First-principles data

wurtzite-type Al0.75Sc0.25N containing Si at 6.25% of cation sites and charge-balancing cation vacancies at 2.08% of cation sites, (0001) film at -1% biaxial strain, one quasi-random Al32Sc12Si3N48 cell by LDA (remark: not checked against measurements) -> cell length a 3.162 angstrom, cell length c 4.992 angstrom
perovskite-phase SrZrO3 with Ca occupying 2 of the Sr sites in 8 formula units, one quasi-random cell, stress-free, space group P21/m, pseudocubic axes a ≤ b ≤ c by r2SCAN+rVV10 (remark: not checked against measurements) -> a-axis length 4.071 angstrom, b-axis length 4.074 angstrom, unit-cell dimension c 4.086 angstrom, volume per formula unit 67.75 Å3, average M–X–M angle between connected octahedra 152.7 degrees, greatest deviation of any interaxial angle from 90° 0.8 degrees
wurtzite AlN with Zn on 16.7% of the cation sites and Si on 16.7% of the cation sites, (0001) film at 0% biaxial strain, one quasi-random Al32Zn8Si8N48 cell by r2SCAN+rVV10 (remark: not checked against measurements) -> cell length a 3.098 angstrom, cell length c 4.998 angstrom
Zn/Ta co-substituted rutile TiO2 (2 Zn and 4 Ta per 12 f.u., each replacing one Ti), lowest arrangement found, stress-free, space group Cmm2, the ideal rutile cell's axes a ≤ b by r2SCAN+rVV10 (remark: not checked against measurements) -> a-axis length 4.649 angstrom, b-axis length 4.649 angstrom, unit-cell dimension c 3.028 angstrom, volume per formula unit 32.72 Å3, greatest deviation of any interaxial angle from 90° 0.3 degrees
orthorhombic Pca2_1 HfO2 with La and Ge on 12.5% and 6.25% of the cation sites and compensating V_O on 3.12% of the O sites, stress-free, one quasi-random Hf26La4Ge2O62 cell by r2SCAN+rVV10 (remark: not checked against measurements; the polar phase is strongly distorted) -> cell length a 5.310 angstrom, b-axis lattice constant 5.114 angstrom, cell length c 5.097 angstrom
GaN (wurtzite), (0001) film at -3% biaxial strain by r2SCAN+rVV10 (remark: not checked against measurements) -> cell length a 3.081 angstrom, cell length c 5.251 angstrom
polar Pca2₁ phase of Hf0.5Zr0.5O2 with 6.25 cat.% Al and compensating vacancies on 1.56% of O sites, (111) film at +2% biaxial strain, one quasi-random Hf15Zr15Al2O63 cell by r2SCAN+rVV10 (remark: not checked against measurements) -> cell length a 5.273 angstrom, b-axis lattice constant 5.072 angstrom, cell length c 5.062 angstrom
Al0.75Sc0.25N:Gd (8.33 cat%), layered hexagonal structure with the layers fixed flat, stress-free, one quasi-random Al32Sc12Gd4N48 cell by LDA (remark: not checked against measurements) -> cell length a 3.437 angstrom, cell length c 4.306 angstrom
rs-GaN with 16.7 cation% Zn and 8.33 cation% Nb, stress-free, one quasi-random Ga36Zn8Nb4N48 cell by r2SCAN+rVV10 (remark: not checked against measurements) -> cell length a 4.261 angstrom
layered hexagonal (held flat) AlN with Gd on 16.7% of the cation sites, clamped to the wurtzite phase's (0001) plane at +3% biaxial strain, one quasi-random Al40Gd8N48 cell by PBEsol (remark: not checked against measurements) -> cell length a 3.331 angstrom, cell length c 4.528 angstrom
polar orthorhombic (Pca21) ZrO2, stress-free by r2SCAN -> cell length a 5.286 angstrom, b-axis lattice constant 5.072 angstrom, cell length c 5.097 angstrom
perovskite-phase SrTiO3 with Hf occupying 1 of the Ti sites in 4 formula units, (110) film at -2% biaxial strain, space group P1, pseudocubic axes a ≤ b by r2SCAN+rVV10 (remark: not checked against measurements; for one orientation of the dopants) -> a-axis length 3.933 angstrom, b-axis length 3.942 angstrom, unit-cell dimension c 3.867 angstrom, volume per formula unit 59.91 Å3, average M–X–M angle between connected octahedra 165.6 degrees, greatest deviation of any interaxial angle from 90° 2.0 degrees
perovskite-phase SrHfO3, (001) film at -1% biaxial strain, space group P21/m, pseudocubic axes a ≤ b by LDA (remark: not checked against measurements) -> a-axis length 3.996 angstrom, b-axis length 3.996 angstrom, unit-cell dimension c 4.068 angstrom, volume per formula unit 64.96 Å3, average M–X–M angle between connected octahedra 155.1 degrees, greatest deviation of any interaxial angle from 90° 0.4 degrees
polar orthorhombic (Pca21) ZrO2 with Gd on 12.5% of the cation sites and Nb on 12.5% of the cation sites, stress-free, one quasi-random Zr24Gd4Nb4O64 cell by PBEsol (remark: not checked against measurements) -> cell length a 5.278 angstrom, b-axis lattice constant 5.077 angstrom, cell length c 5.100 angstrom
Al0.75Sc0.25N:In (4.17 cat%), layered hexagonal structure with the layers fixed flat, stress-free, one quasi-random Al34Sc12In2N48 cell by r2SCAN (remark: not checked against measurements) -> cell length a 3.415 angstrom, cell length c 4.300 angstrom
wurtzite GaN co-doped with Zn (16.7% of cation sites) and Sn (16.7% of cation sites), stress-free, one quasi-random Ga32Zn8Sn8N48 cell by PBEsol (remark: not checked against measurements) -> cell length a 3.247 angstrom, cell length c 5.280 angstrom
Sn-doped anatase TiO2 (3 Sn replacing Ti per 8 f.u.), one quasi-random cell, stress-free, space group P2, the ideal anatase cell's axes a ≤ b by LDA (remark: not checked against measurements) -> a-axis length 3.806 angstrom, b-axis length 3.806 angstrom, unit-cell dimension c 9.950 angstrom, volume per formula unit 36.03 Å3
layered hexagonal (held flat) Al0.67Sc0.33N with Ga on 8.33% of the cation sites, clamped to the wurtzite phase's (0001) plane at -2% biaxial strain, one quasi-random Al28Sc16Ga4N48 cell by r2SCAN+rVV10 (remark: not checked against measurements) -> cell length a 3.201 angstrom, cell length c 4.638 angstrom
rs-AlN with 33.3 cation% Mg and 16.7 cation% V, stress-free, one quasi-random Al24Mg16V8N48 cell by PBEsol (remark: not checked against measurements) -> cell length a 4.155 angstrom
GaN:Gd (33.3 cat%), layered hexagonal structure with the layers fixed flat, stress-free, one quasi-random Ga32Gd16N48 cell by r2SCAN (remark: not checked against measurements) -> cell length a 3.552 angstrom, cell length c 4.961 angstrom
RuAl intermetallic [Pm-3m], under a constant hydrostatic tension of 2 GPa by RPBE -> cell length a 3.031 angstrom; vs experiment: RuAl (Pm-3m) at ambient pressure: a = 2.992 Å (quoted from Fleischer et al.)
Ruddlesden-Popper Sr2ZrO4, (001) film at 0% biaxial strain, space group P42/ncm, the ideal Ruddlesden-Popper cell's axes a ≤ b by PBEsol (remark: not checked against measurements) -> a-axis length 4.139 angstrom, b-axis length 4.139 angstrom, unit-cell dimension c 12.416 angstrom, volume per formula unit 106.38 Å3, average M–X–M angle between connected octahedra 169.5 degrees
Li5In4 intermetallic [P-3m1] by r2SCAN -> cell length a 4.767 angstrom, cell length c 8.832 angstrom
half-Heusler MgCuBi [F-43m] by PBEsol -> cell length a 6.337 angstrom; vs experiment: a = 6.26 Å